First-principles data

1. In1 O3 Sc1 in P6$_3$/mmc, hexagonal: DFT (PBE) calculated energy gap 2.2 eV
2. Al2 N1 P1 in P$\bar{4}$m2, tetragonal, Pm ordering, 67% unlike pairs: DFT (PBEsol) calculated energy gap 0.0 eV
3. ordered In$_{0.5}$Ga$_{0.5}$As in R3m, rhombohedral, at the lattice parameters of InGaSb$_2$: HSE06 hybrid DFT calculated energy gap 0.0 eV; vs experiment: In0.5Ga0.5As (alloy, F-43m): band gap 0.72 eV (polycrystal, 300 K, direct, n = 5e16 to 2.5e18 cm-3, photoconductivity)
4. InAl2As3 in P3m1, -3% biaxial strain in the (0001) plane, other dimensions held: AM05 calculated energy gap 0.8 eV
5. Br6 Pb1 Rb2 Sr1 in P2$_1$/c, monoclinic, -3.6% [100] uniaxial strain, lateral dimensions fixed: PBE0@PBE calculated energy gap 4.0 eV
6. ScTaO4 in P-4m2, on the lattice of YTaO4: HSEsol calculated energy gap 4.0 eV
7. tetragonal SrTiO3 in I4/mcm: PW91 calculated energy gap 2.0 eV; vs experiment: band gap 3.26 eV (perovskite, single crystal, 3 K, optical absorption)
8. ZrTiO4 in P2/c: HSE06 hybrid DFT (remark: doubtful: the step to a band edge, which was taken from another method's bands, may not hold here) calculated energy gap 4.4 eV; vs experiment: ZrTiO4 (alloy, Pbcn): band gap 3.65 eV (diffuse reflectance at room temperature)
9. KF in Fm-3m, +2.4% biaxial strain in the (001) plane, other dimensions held: PBE0@PBE calculated energy gap 8.9 eV; vs experiment: unstrained KF (Fm-3m): band gap 10.8 eV
10. O6 Sn1 Sr2 Ti1 in Pmm2, orthorhombic: DFT (PBE) calculated energy gap 2.4 eV
11. Ge1 N2 O1 Si1 in Cm, monoclinic: mBJ calculated energy gap 4.8 eV
12. Ge3 Ir4 Ni4 Si5 in Pm, monoclinic, strained +3.6% in shear between [100] and [001]: DFT (PBEsol) calculated energy gap 0.0 eV
13. O8 Ti3 V1 in Cm, monoclinic, (001) in-plane biaxial strain of +1%: DFT (PBEsol) calculated energy gap 0.0 eV
14. Al2 Ba1 Ca3 Nb2 O12 in I4mm, tetragonal: HSE06@PBE calculated energy gap 3.0 eV
15. Mo1 N1 in F$\bar{4}$3m, cubic: r2SCAN meta-GGA calculated energy gap 0.0 eV; vs experiment: Mo1 N1 (hexagonal, ordered, P63mc): band gap 0 eV (a metal, no gap)
16. Co5 Fe8 Ni3 in P2/m, monoclinic, (001) in-plane biaxial strain of -1.6%: DFT (PBEsol) calculated energy gap 0.0 eV
17. ordered W$_{0.5}$Mo$_{0.5}$Te$_2$, two-dimensional structure: DFT (PBE) calculated energy gap 1.1 eV
18. Ge3 Si5 Sn4 in Cm, monoclinic: MS2 calculated energy gap 0.3 eV
19. α-Ge$_3$N$_4$: HSE06@PBE calculated energy gap 3.7 eV
20. C3 Ge2 Nb1 Si4 in P3m1, trigonal, pressurized to 9 GPa: GFN1-xTB (tight binding) calculated energy gap 0.0 eV
21. Mg2VO4 in Fd-3m, spins ferromagnetic: PBEsol+U calculated energy gap 0.0 eV
22. ordered Sn$_{0.5}$Si$_{0.5}$O$_2$ in P2$_1$, monoclinic, at the lattice parameters of GeSiO$_4$: r2SCAN meta-GGA calculated energy gap 3.5 eV
23. Ge1 S1 Se1, two-dimensional structure: TPSS (remark: doubtful: so small a gap may close between the k-points) calculated energy gap 0.0 eV
24. ordered Hg$_{0.5}$Cd$_{0.5}$Te in R3m, rhombohedral: DFT-LDA calculated energy gap 0.0 eV